Simulation summary

Formula	Symmetry	Case	Method	Remark	Result	measured
rhombohedral Al4 Ni1 Ru1	R-3m, no. 166	-	DFT-r2SCAN	-	D(E) averaged from about 0.2 eV below to about 0.2 eV above E_F 0.528 states/eV per atom	-
double perovskite Ca2NiOsO6	-	-	PBE+U	-	magnetic moment per atom 0.0 μ_B/atom	saturation moment per atom = 0.048 μB (powder, 5 K, SQUID hysteresis loop to 5 T)
trigonal B1 In1 N2	P3m1, no. 156	-	LAK	-	average electron effective mass 0.20 mₑ	-
rhombohedral In3 O6 Sc1	R3, no. 146	+1.6% biaxial strain in the (0001) plane	DFT-PBE	-	strain perpendicular to the (0001) plane -1.526 %	-
cubic Ni3 Pd1	Fm-3m, no. 225	-	DFT-PBE	-	magnetic moment per atom 0.5 μ_B/atom	Ni0.75Pd0.25 (alloy, Fm-3m): saturation moment per atom = 0.59 μB
monoclinic InGaO3	-	-1% uniaxial strain along [010]	DFT-PBEsol	-	distance from Ga to its farthest first-shell neighbor 1.874 angstrom; avg. transverse strain ε_T 0.324 %	-
trigonal C1 Ge1 Si1 Sn1	P3m1, no. 156	-	DFT-PBE	-	average volume per atom 19 Å³ per atom	-
monoclinic H4 N2 Se1 Zn1	P21, no. 4	-	DFT-r2SCAN	-	average electron effective mass 0.48 mₑ	-
trigonal S2 Se2 Sn1 Ta1	P3m1, no. 156	-	PBE+D3(BJ)	-	calculated E_g 0.0 eV	-
orthorhombic Dy1 Fe1 Sn4 Zr1	Cmcm, no. 63	-	DFT-PBE	-	formation energy per atom -0.3 eV per atom	-
tetragonal ordered MgS0.5Se0.5	P-4m2, no. 115	+2.4% biaxial strain in the (001) plane	GW (G0W0 from PBEsol)	-	calculated E_g 4.1 eV	-
cubic cesium lead tribromide	Pm-3m, no. 221	+3% biaxial strain in the (111) plane, other dimensions held	DFT-PBEsol	-	mean NN distance 3.232 angstrom; shortest Br nearest-neighbour distance 2.992 angstrom; distance from Br to its farthest first-shell neighbor 2.992 angstrom	-
Co2PdNi	R-3m	-3% biaxial strain in the (0001) plane, other dimensions held	MACE-MPA-0 (machine-learned potential)	-	strain energy E_s 35.81 meV/atom; average in-plane normal stress (+ tensile, − compressive) -16.96 GPa	-
orthorhombic Nb1 O5 V1	Pmn21, no. 31	-	PBE0	-	calculated smallest direct gap 4.347 eV	-
tetragonal B2 Cu2 O6 Sr1	I4/mcm, no. 140	+3% biaxial strain in the (100) plane, other dimensions held	RPBE+U	not the ground state; doubtful	magnetic moment per atom 0.2 μ_B/atom	-
orthorhombic S5 Ta1 V1	Pmm2, no. 25	+0.75% shear strain between [100] and [010]	r²SCAN+D3(BJ)-ATM	-	D(E) averaged from about 0.2 eV below to about 0.2 eV above E_F 0.220 states/eV per atom	-
MgZnO2	P3m1	+0.5% biaxial strain in the (0001) plane	PBE+D3	-	strain energy E_s 0.194 meV/atom; average in-plane normal stress (+ tensile, − compressive) 0.951 GPa	-
monoclinic Ge4 O8 Si1 W1	P2/m, no. 10	-	DFT-PBE	-	D(E) averaged from about 0.4 eV below to about 0.4 eV above E_F 0.178 states/eV per atom	-
hexagonal B1 Ga6 Si2	P-62m, no. 189	-	SevenNet-l3i5 (machine-learned potential)	without LO-TO splitting	highest-frequency Γ mode without LO–TO splitting 270 cm-1	-
monoclinic La2Si2O7 (lanthanum pyrosilicate)	P21/m, no. 11	-	DFT-r2SCAN	-	calculated E_g 5.5 eV	-
monoclinic Ge1 N4 Si2	Pm, no. 6	+1.5% uniaxial strain along [100]	DFT-PBE	-	average electron effective mass 0.40 mₑ	-
tetragonal Cs1 K1 Mg1 Se2	P-4m2, no. 115	-	PET-OMat-S+D3(BJ) (machine-learned potential)	-	formation energy per atom -0.9 eV per atom	-
simple cubic elemental tin	-	-	PET-OMat-S (machine-learned potential)	-	B_0 47 GPa	Sn (β, I41/amd): bulk modulus = 58.2 GPa (293 K)
YScAl2N4	Cmmm	at 12 GPa	DFT-PBE	-	a 6.214 angstrom; length of lattice vector b 8.774 angstrom; c 3.103 angstrom; ρ 4.787 g/cm3; mean NN distance 2.169 angstrom; shortest Al nearest-neighbour distance 2.195 angstrom	-
cubic Au1 Mg1	Pm-3m, no. 221	on the lattice of LiAu	RPBE	doubtful	⟨v_F⟩ 13.59 10⁵ m/s	-
HfTi3O8	C2/m	+3% uniaxial strain along [010], other dimensions held	GFN1-xTB (tight binding)	-	reciprocal of the direction-averaged inverse hole effective mass 0.810 mₑ; strain energy E_s 7.613 meV/atom; uniaxial normal stress (compression negative) 7.962 GPa	-
orthorhombic Co5 Fe6 Ni1	Cmmm, no. 65	+1% biaxial strain in the (001) plane	WC	-	magnetic moment per atom 2.2 μ_B/atom	-
tetragonal ordered Ta0.5Nb0.5Ru	P4mm, no. 99	at 4 GPa	DFT-r2SCAN	-	calculated E_g 0.0 eV	-
monoclinic RuO4 (ruthenium(VIII) oxide)	C2/c, no. 15	-	rev-vdW-DF2	doubtful	reciprocal of the direction-averaged inverse hole effective mass 4.449 mₑ	-
Sb	Im-3m	-	MACE-MPA-0 (machine-learned potential)	-	B_0 64 GPa	Sb (R-3m): bulk modulus = 41.1 GPa (298 K)
trigonal ordered Mo0.5W0.5SeTe	P3m1, no. 156	-	DFT-PBE	-	calculated E_g 0.5 eV	-
W2MoO9	Cmmm	+1% biaxial strain in the (010) plane	PET-OMAD-S (machine-learned potential)	-	average volume per atom 15 Å³ per atom	-